DFT results

[r2SCAN+rVV10] rhombohedral O3 Pb1 Sn1 [R-3, No. 148]: calculated band gap = 3.3 eV [experiment: O3 Pb1 Sn1 (Fd-3m): band gap 2.8 eV (powder, UV-vis diffuse reflectance)]
[rVV10] triclinic C12H10Cl2ZnN2O4 [P-1, No. 2]: electron effective mass m* = 2.75 m_e
[PBEsol+DMFT] rhombohedral Co4 Mo1 Ti3 [R-3m, No. 166]: calculated band gap = 0.0 eV
[RPA@PBEsol] trigonal Fe5 Ge1 [P-3m1, No. 164], without spin polarization (remark: doubtful: it includes the strain energy of another functional's geometry): E − E_FM (reference started ferromagnetic) = 399.0 meV per Fe atom